DFT results

Q: What does PBE+U give for rock-salt VN?
A: The isotropic shear modulus is 142 GPa, the isotropic Young's modulus is 350 GPa and the isotropic Poisson's ratio is 0.235.
In experiments on it, the shear modulus is 142 GPa (NaCl type) and the Young's modulus is 380 GPa (cubic, 298 K). In experiments on VN (Fm-3m), the Poisson's ratio is 0.256 (film, VRH average of measured elastic constants).

Task: estimate the r²SCAN+rVV10 result for karrooite (MgTi2O5).
Answer: isotropic shear modulus 79.4 GPa, isotropic Young's modulus 208 GPa, isotropic Poisson's ratio 0.309, elastic constant C11 337 GPa, elastic constant C12 162 GPa and elastic constant C13 114 GPa
When MgTi2O5 (Cmcm) is measured, the Young's modulus is 241 GPa (polycrystal).